DFT results

Calculations on Rb2MoO4 [C2/m] (+0.75% uniaxial strain along [100]) with DFT (PBEsol) yield a hole effective mass (harmonic mean over directions) of 3.657 m₀, an E_strained − E_unstrained of 0.078 meV atom⁻¹ and a tension-positive uniaxial stress of 0.298 GPa.
Calculations on PI₃ [No. 148] (at p = 8 GPa) with GLLB-SC yield a hole effective mass (harmonic mean over directions) of 0.454 m₀.
With DFT (r2SCAN), we obtain for cubic Rb₂SiF₆ [No. 225] (under uniaxial strain of +0.5% in the [001] direction) (remark: doubtful) a hole effective mass (harmonic mean over directions) of 9.063 m₀.
Calculations on Sc₃InAlN₅ [No. 160] (under uniaxial strain of +1% in the [11̄00] direction) with DFT (PBE) yield a hole effective mass (harmonic mean over directions) of 0.631 m₀, an E_strained − E_unstrained of 1.011 meV atom⁻¹ and a tension-positive uniaxial stress of 2.998 GPa.
With DFT (LDA), we obtain for cuprite (Cu₂O) (+1.5% [001]/[110] shear strain) a hole effective mass (harmonic mean over directions) of 0.428 m₀. Measurements on unstrained Cu2O (cuprite, Pn-3m) find a hole mass of 0.58 m_e.
Calculations on In₄GaP₅ [No. 44] (under uniaxial strain of -2.4% in the [001] direction) with LAK yield a hole effective mass (harmonic mean over directions) of 0.257 m₀.
Calculations on BaSrHf₂O₆ [No. 123] (under uniaxial strain of +1% in the [110] direction) with DFT (r2SCAN) (remark: doubtful) yield a hole effective mass (harmonic mean over directions) of 1.260 m₀.
Calculations on Y6TaNbO14 [C2/m] (-1.5% biaxial strain in the (010) plane) with DFT (PBE) yield a hole effective mass (harmonic mean over directions) of 1.808 m₀, an E_strained − E_unstrained of 6.299 meV atom⁻¹ and a mean biaxial stress (tension positive) of -4.878 GPa.
Calculations on TiSiO₄ [No. 51] with PW91 (remark: doubtful) yield a hole effective mass (harmonic mean over directions) of 1.345 m₀.
With PBE+D3(BJ), we obtain for Mo₄SSe₇ [No. 156] a hole effective mass (harmonic mean over directions) of 1.074 m₀.
Calculations on Ca₂In₂O₅ [No. 46] with DFT (r2SCAN) (remark: doubtful) yield a hole effective mass (harmonic mean over directions) of 0.916 m₀.
With DFT (PBE), we obtain for InGaS₂ [No. 23] (remark: doubtful: the gap is so narrow that the bands may be inverted) a hole effective mass (harmonic mean over directions) of 0.544 m₀.